Calculated properties

GGA-PBE predicts that rock-salt ZnO [Fm-3m] has an energy relative to wurtzite of 149.5 meV atom⁻¹.
rigid-ion Morse (force field) predicts that Sr2CaTi2O7 (strontium calcium titanium oxide) [I4mm] ((100) plane strained biaxially by +0.75%) has a volume of 12.8 Å³/atom.
Measurements on CuIn5S4Se4 (phase not stated) find a band gap of 1.3 eV (film, spray-pyrolysed). r²SCAN predicts that CuIn5S4Se4 [Cmm2] (uniaxial strain ∥ [010]: -4.5%, transverse dimensions constant) has a calculated band-gap energy of 0.54 eV.
Experimentally, unstrained C (diamond, Fd-3m) has a band gap of 5.6 eV (300 K). PBEsol0 gives cubic diamond (C) ((001) plane strained biaxially by +3.6%) a calculated band-gap energy of 4.68 eV.
r²SCAN gives Mg4S3Te [Pm] a d_min(S–first shell) of 2.440 Å and a longest S–neighbour distance in the first coordination sphere of 2.492 Å.
GGA-PBEsol gives Ir3NiSi8 (iridium nickel silicide) [Pmmm] a theoretical density of 8.107 g/cm³, an average distance from each atom to its closest neighbor of 2.393 Å, a unit-cell parameter a of 3.953 Å, a b of 5.642 Å, a length of lattice vector c of 7.897 Å and an average distance from the Ir site to its 8 nearest neighbors of 2.452 Å.
rVV10 predicts that Ga2AlB2N5 [Imm2] (-2.4% biaxial strain in the (001) plane) has a unit-cell parameter a of 2.859 Å, a b of 14.27 Å, a length of lattice vector c of 4.326 Å, a theoretical density of 4.856 g/cm³, an average distance from each atom to its closest neighbor of 1.691 Å and a d_min(Ga–first shell) of 1.916 Å.
Measurements on unstrained PbSnO3 (Fd-3m) find a band gap of 2.8 eV (powder, UV-vis diffuse reflectance). GGA-PBEsol predicts that PbSnO3 (lead tin oxide) [I4/m] (-3% (001) biaxial strain, out-of-plane dimension fixed) has a calculated band-gap energy of 1.50 eV.